SrCu2Te2 [I4/mmm], +2.4% uniaxial strain along [100] | rev-vdW-DF2 | average volume per atom 25 A^3/atom
MgHg4Se4Te [I-4m2] | r2SCAN+SOC (remark: doubtful: it includes the strain energy of another functional's geometry) | ΔHf -0.5 eV atom⁻¹
CdHg2ZnS4 [R3m] | PET-OMat-S (machine-learned potential) | C44 16.57 GPa | Poisson's ratio from the Hill-averaged bulk and shear moduli 0.344 | vL (polycrystal) 3.653 km/s | transverse elastic wave velocity in the polycrystal 1.782 km/s | elastic-constant Debye temperature TD 203.8 K
Ag2Ir5 [I4/mmm] | PET-MAD-S 1.6 (machine-learned potential) | average volume per atom 15 A^3/atom
CaMg5As4 [P-3m1], -3% biaxial strain in the (10-10) plane | MACE-MPA-0 (machine-learned potential) | strain energy Es 11.28 meV/atom | mean in-plane stress (negative in compression) -2.800 GPa
HfAlC2 [P4/mmm], +2.4% [001] uniaxial strain, lateral dimensions fixed | DFT-r2SCAN | theoretical energy gap 0.0 eV
InGa3Al2P6 [P3m1] | DFT-PBEsol (remark: doubtful) | static dielectric constant κ 12
Ga2Al2AsBi3 [P3m1], using the Ga2Al2AsSb3 cell parameters | rev-vdW-DF2 | DOS near EF (about ±0.2 eV) 0.073 states/eV per atom
Mg2Cd3ZnTe6 [C222] | DFT-r2SCAN | frequency of the lowest Γ-point optical mode (negative values denote imaginary frequencies) 39.36 cm^-1 | direction-averaged lattice contribution to the thermal conductivity at 300 K 5.066 W m-1 K-1 | isotropic average of the lattice thermal conductivity tensor at 300 K in the absence of isotopic disorder 5.165 W m-1 K-1
Ba2TiSnO6 [Fm-3m] | SCAN | average volume per atom 13 A^3/atom
Zr3P4 [R-3m] | DFT-PBEsol (remark: without LO-TO splitting) | highest phonon wavenumber at q = 0 (without LO–TO splitting) 397 cm^-1
Ba2CdTeO6 [R-3] | DFT-PBEsol (remark: without LO-TO splitting) | highest phonon wavenumber at q = 0 (without LO–TO splitting) 692 cm^-1; vs measured: Ba2CdTeO6 (Fm-3m): highest zone-centre phonon = 745 cm⁻¹ (powder, Raman)
Ga2Al2N3P [P3m1], +1.6% (0001) biaxial strain | DFT (LDA) | average volume per atom 13 A^3/atom
Ba3SnO [Imma] | DFT-r2SCAN (remark: without LO-TO splitting) | highest phonon wavenumber at q = 0 (without LO–TO splitting) 290 cm^-1
ScHf2B6 [P6/mmm] | mBEEF | average volume per atom 10 A^3/atom
In2Au4AsBi [I4/mmm] | DFT-PBEsol | ΔHf 0.0 eV atom⁻¹